Calculated properties

Within mBEEF, Sr₅BiPO₂ [Cm] is found to have a mean electron effective mass of 0.24 electron masses.
C₄H₁₀Se [P2₁] (under 3 GPa) was studied in optB88-vdW, where its computed band gap equals 3.27 eV.
WMoO6 [R3m] (-1.5% biaxial strain in the (0001) plane) was studied in HSE, where its mean electron effective mass equals 0.77 electron masses.
Cs₂SnClBr₅ [I4mm] was studied in PET-MAD-S 1.6 (machine-learned potential), where its volume equals 35.8 Å³ per atom.
Within DFT-LDA, Pb₃HgS₄ [P4/mmm] is found to have a formation energy of -0.59 eV per atom.
Within HSE, Ti4AuAl3 [P4/mmm] is found to have a density of states within about 0.2 eV of the Fermi level of 0.622 states/eV per atom.
Within MACE-MPA-0 (machine-learned potential), Cs2ScRuO6 [Fm-3m] is found to have a bulk modulus of 115 GPa.
Zr8V3CrIr4 [Pm-3m] was studied in GGA-PBEsol, where its computed band gap equals 0.00 eV.
Within r²SCAN, MgCo2O4 [Fd-3m] is found to have a Poisson's ratio (Hill average) of 0.331, a longitudinal speed of sound in a polycrystal of 7.968 km/s, a transverse speed of sound in a polycrystal of 4.001 km/s and an elastic Debye temperature of 632.1 K.
Within HSE06+D3(BJ), InSbSSe2 [P3m1] (-1% uniaxial strain along [11-20]) is found to have a mean electron effective mass of 0.17 electron masses.
Ag₃YGa₂Se₆ [I4̄] was studied in HSE, where its computed band gap equals 1.84 eV.
Within PET-OMat-S (machine-learned potential), PuOs2 [P63/mmc] (+0.75% shear strain between [1-100] and [11-20]) is found to have an energy relative to the unstrained cell of 0.140 meV/atom and a shear stress of 0.325 GPa.
TaNbInC [P3̄m1] was studied in r²SCAN+SOC, where its volume equals 15.7 Å³ per atom.
In experiments on Xe (solid, Fm-3m), the band gap is 9.3 eV (55 K). Xe [Fm3̄m] was studied in rVV10, where its computed band gap equals 5.73 eV.
Nb5CN4 [R-3m] (at 1.5 GPa) was studied in GGA-PBEsol (remark: doubtful), where its density of states within about 0.2 eV of the Fermi level equals 0.479 states/eV per atom.
Cu₄MnTe₄ [I4̄2m] was studied in HSE03, where its largest spin moment on one atom equals 4.234 μB.
Within HSE, NaYIn₂Br₆ [R3] (remark: doubtful) is found to have a hole mass (harmonic mean over directions) of 4.809 m_e.
CaLi4P2 [Cmmm] was studied in HSE06+D3(BJ), where its computed band gap equals 0.00 eV.
Ag₂CuSn [P4/mmm] was studied in r²SCAN, where its volume equals 17.3 Å³ per atom.
Within GGA-PBEsol, Y₃Ir₃Sn [Cmcm] (cell parameters taken from Y₃Co₃Sn) is found to have a mean distance to the nearest neighbour of 2.646 Å and a mean distance from the Ir site to its first shell of neighbours of 2.536 Å.
Within GGA-PBEsol, NaSr₃Pd [I4mm] is found to have a density of states within about 0.2 eV of the Fermi level of 0.810 states/eV per atom, a shear modulus (Hill average) of 8.77 GPa, a Young's modulus (Hill average) of 22.05 GPa, an elastic constant C11 of 38.78 GPa, an elastic constant C12 of 10.09 GPa and an elastic constant C13 of 7.55 GPa.
Li2CdSiS2Se2 [C2] was studied in HSE, where its computed smallest direct gap equals 3.374 eV, its hole mass (harmonic mean over directions) equals 1.283 m_e, its shear modulus (Hill average) equals 19.25 GPa, its Young's modulus (Hill average) equals 50.05 GPa, its Poisson's ratio (Hill average) equals 0.300 and its longitudinal speed of sound in a polycrystal equals 4.369 km/s.
Au₄Ni₃ [Cm] was studied in optB88-vdW, where its net magnetic moment equals 0.11 μB per atom.
Within r²SCAN, MgAg2SnTe4 [Ama2] is found to have a volume of 33.6 Å³ per atom.
Sr6TaO8 [Fm-3m] was studied in r²SCAN, where its volume equals 17.7 Å³ per atom.
Within HISS, Sb2InSn [P4/mmm] (-3% biaxial strain in the (001) plane) (remark: doubtful) is found to have an energy relative to the unstrained cell of 29.49 meV/atom.
When CO2 (Pa-3) is measured, the volume is 14.82 Å³/atom (150 K, diffraction). Within r²SCAN+D3(BJ), CO2 [Pbcn] is found to have a volume of 13.8 Å³ per atom.
In the lab, unstrained ZnS (6H, P63mc) shows a band gap of 3.84 eV. 6H-ZnS [P63mc] (-2% biaxial strain in the (10-10) plane) was studied in HSE, where its computed band gap equals 3.38 eV.
NaBrF₂ [R3̄m] (under 15 GPa) was studied in HSE, where its change in volume equals -24.25 %.
CrRu₃ [Pm3̄m] was studied in r²SCAN, where its density of states within about 0.2 eV of the Fermi level equals 1.010 states/eV per atom and its mean Fermi velocity equals 4.680 10⁵ m/s.
Within PET-OMat-S (machine-learned potential), Ti2Co2Ag [P4/mbm] (on the lattice of Hf2Co2Ag) is found to have a shear modulus (Hill average) of 29.36 GPa, a Young's modulus (Hill average) of 77.64 GPa, an elastic constant C11 of 109.4 GPa, an elastic constant C12 of 64.38 GPa, an elastic constant C13 of 51.61 GPa and an elastic constant C33 of 103.0 GPa.
Mo2Ag2NiAl3 [P4mm] was studied in BEEF-vdW, where its density of states within about 0.2 eV of the Fermi level equals 0.675 states/eV per atom, its spin polarisation near the Fermi level equals -16.71 % and its largest spin moment on one atom equals 0.810 μB.